Crystal & Space group & System & experimental value & Theory & Result \\
\hline
orthorhombic Ta₃NbO₁₀ & #25 & - & - & PBE & hole mass (harmonic mean over directions) 1.906 m_e \\
1T-TiSe₂ & #164 & biaxially strained by +0.75% in the (0001) plane & unstrained TiSe2 (P-3m1): volume 21.80 Å³/atom (diffraction) & PBE+D3(BJ) & volume 20.7 Å³ per atom \\
hexagonal CsLuS₂ & #194 & biaxially strained by -3% in the (0001) plane & - & PBEsol & energy relative to the unstrained cell 16.15 meV/atom; mean in-plane stress, positive in tension -3.265 GPa \\
trigonal SiGe & #156 & - & - & MACE-MPA-0 (machine-learned potential) & volume 21.9 Å³ per atom \\